| Formula | Space group | Case | Method | Remark | Result | measured |
|---|---|---|---|---|---|---|
| Al5BN6 | R3 | - | WC | doubtful: it includes the strain energy of another functional's geometry | formation energy per atom -1.5 eV atom⁻¹ | - |
| WC-type molybdenum mononitride | P-6m2 | - | PBEsol | - | density of electronic states g(E) within roughly 0.2 eV on either side of the Fermi level 0.528 states/eV per atom; mean magnitude of the group velocity on the Fermi surface 6.442 10⁵ m/s | - |
| Heusler MnRu2Si | Fm-3m | (001) in-plane biaxial strain of +1.5% | PBE | - | density of electronic states g(E) within roughly 0.2 eV on either side of the Fermi level 0.580 states/eV per atom; mean magnitude of the group velocity on the Fermi surface 2.946 10⁵ m/s; spin polarization ratio near the Fermi energy 95.42 %; maximum atom-resolved spin moment 2.853 μ_B | - |
| barium nickel tantalate | P-3m1 | - | PBEsol | doubtful | directional harmonic mean hole mass ⟨1/mh*⟩⁻¹ 3.939 m_0 | - |
| ordered Zr0.5Ti0.5N | P4/mmm | - | SevenNet-l3i5 (machine-learned potential) | - | V/N 11 Å³ per atom | - |
| Cr2Ni3Zn | P4/mmm | - | PBEsol | doubtful | density of electronic states g(E) within roughly 0.4 eV on either side of the Fermi level 1.000 states/eV per atom; maximum atom-resolved spin moment 0.275 μ_B | - |
| NbCr2CN2 | P3m1 | - | PBEsol | - | computed energy gap 0.0 eV | - |
| ordered Sn2.5Si1.5C | Cm | - | r2SCAN | - | mass per unit volume 5.598 g cm⁻³; avg. NN distance rNN 2.226 Å; lattice constant a 23.85 Å; unit cell dimension b 3.259 Å; c 5.494 Å; conventional unit cell angle β 102.8 degrees | - |
| D022 tantalum trialuminide | I4/mmm | - | r2SCAN+rVV10 | - | V/N 16 Å³ per atom | volume = 15.75 Å³/atom (293 K, diffraction) |
| GeBi2Te4 | - | two-dimensional structure, +2% in-plane biaxial strain | HSE06@PBE | - | electron affinity 4.3 eV | - |
| ordered Mg0.8Zn0.2O | R-3m | - | PBEsol | doubtful: it includes the strain energy of another functional's geometry | formation energy per atom -2.5 eV atom⁻¹ | - |
| Pb3Cd2Se5 | C2/m | (001) in-plane biaxial strain of +2% | HSE06@PBE | - | computed minimum vertical band gap 1.687 eV | - |
| Ba2Ca3FeAl8 | R3m | - | PBE | - | lattice constant a 5.760 Å; c 35.31 Å | - |
| MoRu | P-6m2 | (0001) in-plane biaxial strain of -1.2% | LDA | - | density of electronic states g(E) within roughly 0.2 eV on either side of the Fermi level 0.836 states/eV per atom; mean magnitude of the group velocity on the Fermi surface 5.468 10⁵ m/s | - |
| Sc2InAl2N5 | Immm | -1.5% uniaxial strain along [100] | r2SCAN | - | lattice constant a 3.047 Å; unit cell dimension b 4.466 Å; c 15.40 Å; mass per unit volume 5.208 g cm⁻³; avg. NN distance rNN 2.107 Å; minimum first-shell distance around Sc 2.116 Å | - |
| Pt2NiCd | C2/m | - | LDA | - | V/N 14 Å³ per atom | - |
| AuCu4Al5 | Cm | - | PBEsol | - | formation energy per atom -0.3 eV atom⁻¹ | - |
| elpasolite Cs2LiLaCl6 | Fm-3m | at 2 GPa | PET-OMat-S (machine-learned potential) | - | V/N 29 Å³ per atom | - |
| ordered Mg0.2Zn0.8O | C2/m | (001) in-plane biaxial strain of -1% | r2SCAN0 | - | computed minimum vertical band gap 4.814 eV | Mg0.2Zn0.8O (alloy, Fm-3m): smallest direct gap = 4.73 eV (film, abstract says band gap) |
| ZrSiO4 | P21/c | - | LAK | - | computed energy gap 3.2 eV | ZrSiO4 (I41/amd): band gap = 7.1 eV (estimate from synchrotron-excited luminescence spectra) |
| KBa4V3O12 | Im-3m | - | r2SCAN | - | magnetic moment 0.0 μ_B/atom | - |
| ordered Rb0.5Na1.5O | P6/mmm | - | PBE | - | formation energy per atom -0.9 eV atom⁻¹ | - |
| ZrGeO4 | P-4m2 | - | PBE | - | computed minimum vertical band gap 1.051 eV | - |
| ordered IrNi3Ge0.5Si3.5 | Pm | (001) in-plane biaxial strain of +0.5% | r2SCAN | - | density of electronic states g(E) within roughly 0.4 eV on either side of the Fermi level 0.254 states/eV per atom; strain energy 0.618 meV per atom; direction-averaged in-plane stress σip (positive for tension) 1.509 GPa | - |
| CSi7 | Amm2 | - | LDA | - | V/N 17 Å³ per atom | - |
| Na6Mn7O14 | R-3 | - | PBE+U | - | V/N 11 Å³ per atom | - |
| NbSSe | - | two-dimensional structure, +3% in-plane biaxial strain | r2SCAN | - | density of electronic states g(E) within roughly 0.2 eV on either side of the Fermi level 1.023 states/eV per atom; strain energy 24.25 meV per atom; mean in-plane stress (σxx + σyy)/2 (negative in compression) 3.734 N/m | - |
| LiAg2Al2 | P4/nmm | - | PBEsol | - | lattice constant a 3.865 Å; c 12.36 Å; mass per unit volume 4.976 g cm⁻³; avg. NN distance rNN 2.652 Å | - |
| HfGe2TiO8 | C2/m | +1% biaxial strain in the (010) plane | HSE06 | - | computed energy gap 3.1 eV | - |
| Zr10AlGaSn6 | P-31m | - | LDA | - | density of electronic states g(E) within roughly 0.4 eV on either side of the Fermi level 0.630 states/eV per atom | - |
| ZnSe | P63mc | on the lattice of ZnS | PBE | - | lowest optical-branch frequency at the BZ center (negative for an imaginary mode) 30.74 cm⁻¹; average high-frequency dielectric constant 6.966; mean long-wavelength refractive index 2.639 | unstrained ZnSe (F-43m): electronic permittivity = 6.2, refractive index = 2.4 (mean value) |
| SrFe2HfO6 | R3 | (0001) in-plane biaxial strain of +3% | r2SCANh | - | computed energy gap 3.1 eV | - |